r²SCAN predicts that the copper platinum fluoride CuPtF6 (P-1, #2) has a cohesive energy including spin-orbit coupling of 3.46 eV/atom. r²SCAN predicts that LaMgAg intermetallic (P-6m2, #187) has a lightness (L*) of 85, a CIELAB a* of -1, a CIELAB b* of 14 and a chroma in the CIE L*a*b* colour space of 14. r²SCAN gives K2SnO3 (Pnma) a band gap Eg neglecting spin-orbit coupling (r2SCAN) of 2.91 eV. r²SCAN predicts that the tantalum aluminum germanide Ta4AlGe (P4/mcc, #124) has an ε1 at 633 nm of 7.0 and an absorptive part ε2 of the complex permittivity for 633 nm light of 23. r²SCAN gives NbRhIrIn (I-4m2) an occupation n_5s per In atom of 1.1, a DOS-weighted average of E − EF over occupied In 5s states of -7.36 eV, an occupation n_5p per In atom of 2.3 and a DOS-weighted average of E − EF over occupied In 5p states of -4.11 eV. r2SCAN shifted to the HSE06 gap+SOC gives the mercury cadmium telluride HgCd3Te4 (P-43m, #215) a long-wavelength index of refraction of 2.89, an optical dielectric constant of 8.35, an index of refraction n for 589 nm light of 3.30, a threshold energy for direct absorption of 1 per micrometer of 0.94 eV, a calculated absorption onset energy minus bandgap of 0.08 eV and a threshold energy for direct absorption of 10 per micrometer of 2.16 eV. r2SCAN shifted to the HSE06 gap gives LiAgGeF6 (P-31c) a threshold energy for direct absorption of 1 per micrometer of 5.21 eV, a calculated absorption onset energy minus bandgap of 0.59 eV, a threshold energy for direct absorption of 10 per micrometer of 8.30 eV, an absorption coefficient at 589 nm from direct transitions of 0.00 per μm and an ideal solar cell efficiency η (thickness L = 0.5 μm, direct absorption) of 0.0 %. As measured, RbFeSe2 (C2/c) has a Néel temperature of 248 K (by Mössbauer spectroscopy, on needle-shaped crystals). r²SCAN gives the rubidium iron selenide RbFeSe2 (C2/c, #15) a Néel temperature TN of 270 K, a mean-field critical temperature of 1740 K, a Weiss temperature θW of -1980 K, an energy width of the spin-wave spectrum of 209 meV, a spin-wave velocity vsw (maximum) of 90 km s⁻¹ and a lowest magnon velocity of 7.0 km s⁻¹.